Calculated properties

Ta4Ru2N3 (space group No. 12), +1.5% equibiaxial strain in (001), other strain components zero; r2SCAN; mean distance to the nearest neighbour 2.132 Å; shortest distance from Ru to its first shell of neighbours 2.200 Å; longest distance from Ru to its first shell of neighbours 2.254 Å
AlBN2 (space group No. 8); LDA; computed smallest direct gap 2.211 eV
NbSiC2 (space group No. 160); PET-OMat-S (machine-learned potential); shear modulus (Hill average) 78.09 GPa; Young's modulus (Hill average) 205.4 GPa; elastic constant C11 325.5 GPa; elastic constant C12 108.7 GPa; elastic constant C13 104.6 GPa; elastic constant C33 381.2 GPa
CaSnCl4 (space group No. 129); rev-vdW-DF2; lattice constant a 5.328 Å; lattice constant c 10.83 Å; density 3.247 g/cm³; mean distance to the nearest neighbour 2.749 Å; shortest distance from Ca to its first shell of neighbours 2.890 Å; longest distance from Ca to its first shell of neighbours 2.899 Å
SnZn2O3 (space group Imm2); SevenNet-l3i5 (machine-learned potential); formation energy -1.22 eV per atom
Ga3InO6 (space group No. 8); PBE (remark: doubtful: it includes the strain energy of another functional's geometry); formation energy -1.63 eV per atom
spinel CdSc2S4; LDA; computed smallest direct gap 0.662 eV; vs measured: band gap 2.3 eV (spinel)
YB6 (space group No. 221); r2SCAN+rVV10; bulk modulus 181 GPa; vs measured: bulk modulus 165.9 GPa (cubic CaB6-type, 300 K, synchrotron X-ray diffraction in diamond anvil cell)
Cs2ThF6 (space group No. 189); HSE06; computed band gap 8.61 eV
Fe2Pt2PdNi3 (space group No. 25), under uniaxial strain of -3% in the [001] direction; EAM (force field); volume 12.3 Å³ per atom
Hf3TaNb2C6 (space group No. 164), biaxial ε∥ = -2.4%, (11-20) plane; PET-MAD-S 1.6 (machine-learned potential); volume 11.4 Å³ per atom
FeBr3 (space group No. 148); rev-vdW-DF2 (remark: not the ground state); magnetic moment 1.23 μB per atom
VOBr, nanosheet, -0.75% in-plane biaxial strain; HSE06; magnetic moment 0.67 μB per atom
Ca4CCl4 (space group No. 139); PBEsol; electron effective mass 0.37 electron masses
PbZrO3 (space group No. 99); r2SCAN; electron effective mass 0.34 electron masses
TaCrN2 (space group No. 44); PBEsol; density of states within about 0.2 eV of the Fermi level 0.579 states/eV per atom; mean Fermi velocity 2.558 10⁵ m/s; spin polarisation near the Fermi level 16.90 %; largest spin moment on one atom 0.206 μB
Al2PAs (space group No. 160), under uniaxial strain of +1.5% in the [0001] direction; r2SCAN+D4; electron effective mass 0.32 electron masses
hexagonal diamond (C); SevenNet-l3i5 (machine-learned potential); lowest optical phonon at the zone centre (negative if imaginary) 508.7 cm⁻¹
Li2Pt4BiAsO8 (space group P4mm); SevenNet-0 (machine-learned potential); shear modulus (Hill average) 23.37 GPa; Young's modulus (Hill average) 63.42 GPa; elastic constant C11 107.5 GPa; elastic constant C12 83.65 GPa; elastic constant C13 56.03 GPa; elastic constant C33 81.47 GPa
ordered inverse spinel Mg2TiO4, -4.5% equibiaxial strain in (001), other strain components zero; r2SCAN; hole mass (harmonic mean over directions) 1.803 m_e
MgZn7O8 (space group Pm); PBE; computed smallest direct gap 0.796 eV
WNbO4 (space group Cmmm), at 10 GPa; r2SCAN; volume 11.1 Å³ per atom
W3Pt (space group No. 10); PBE; density of states within about 0.2 eV of the Fermi level 0.762 states/eV per atom
CdZnS2 (space group No. 115), +1% equibiaxial strain in (110), other strain components zero; PBE; mean distance to the nearest neighbour 2.439 Å; shortest distance from Zn to its first shell of neighbours 2.396 Å; longest distance from Zn to its first shell of neighbours 2.396 Å